Computed values

| Crystal | Space group | Case | Theory | Remark | Result | experimental value |
|---|---|---|---|---|---|---|
| ordered Sn₀.₂₅Si₀.₃₇₅Ge₀.₃₇₅ | Pm, monoclinic | uniaxial [001] strain of +1% | r2SCAN meta-GGA | - | lowest optical phonon at the zone centre (negative if imaginary) 48.53 cm⁻¹ | - |
| In₂AuCu₅ | I4/mmm, tetragonal | - | r2SCAN+SOC | - | energy of formation 0.0 eV/atom | - |
| V2ZrN | Cmmm | - | rev-vdW-DF2 | doubtful: it includes the strain energy of another functional's geometry | energy of formation -0.8 eV/atom | - |
| Y2S2BrI | Pmm2 | - | r2SCAN+D3(BJ) | doubtful | hole mass (harmonic mean over directions) 0.622 m_e | - |
| Pt₄CoFeTa₂ | Cmmm, orthorhombic | fixed Ta₂FeCoNi₄ cell | r2SCAN meta-GGA | - | mean distance to the nearest neighbour 2.539 Å; mean distance from the Pt site to its 12 nearest neighbours 2.584 Å | - |
| VAu | P4/mmm | - | GGA-PBEsol | - | elastic constant C13 173.8 GPa; elastic constant C33 271.2 GPa; elastic constant C44 120.3 GPa; Drude plasma energy (mean over directions) 5.822 eV; Drude plasma energy (in the basal plane) 6.182 eV; Drude plasma energy (along c) 5.023 eV | - |
| ZrAuGa2 | P4/mmm | at 1.5 GPa | HISS | - | volume 17 Å³/atom | - |
| In₃P₂Sb | I4̄m2, tetragonal | - | PET-OMAD-S (machine-learned potential) | without LO-TO splitting | top optical phonon 298 cm-1 | In3P2Sb (alloy, F-43m): highest zone-centre phonon = 295 cm⁻¹ (film, room-temperature Raman scattering) |
| SbNS₂F₆ | C2/m, monoclinic | at a pressure of 1 GPa | HSE06+D3(BJ) | - | lowest optical phonon at the zone centre (negative if imaginary) 56.07 cm⁻¹ | - |
| Sb₂Ga₂Al₃As₇ | R3m, rhombohedral | - | PET-MAD-S 1.6 (machine-learned potential) | without LO-TO splitting | top optical phonon 365 cm-1 | - |
| TaWMo4 | Cmmm | -3% biaxial strain in the (010) plane | rev-vdW-DF2 | - | density of states within about 0.2 eV of the Fermi level 0.481 states/eV per atom; energy relative to the unstrained cell 49.34 meV/atom; mean in-plane stress, positive in tension -16.95 GPa | - |
| CoNb | P2/m, monoclinic | - | PET-OMat-S (machine-learned potential) | without LO-TO splitting | top optical phonon 223 cm-1 | - |
| ordered ZrSi₀.₅Ge₀.₅O₄ | I4̄m2, tetragonal | - | B3PW91 | - | calculated band gap 6.7 eV | - |
| InCuSc₂ | P4/mmm, tetragonal | at a pressure of 1 GPa | PET-OMAD-S (machine-learned potential) | - | volume 19 Å³/atom | - |
| Hf₃WSe₈ | P6̄m2, hexagonal | - | rSCAN | - | density of states within about 0.4 eV of the Fermi level 0.211 states/eV per atom | - |
| Mg₂SrCs₂S₄ | C2/m, monoclinic | +1.6% (001) biaxial strain | r2SCAN meta-GGA | - | energy relative to the unstrained cell 2.956 meV/atom; mean in-plane stress, positive in tension 0.968 GPa | - |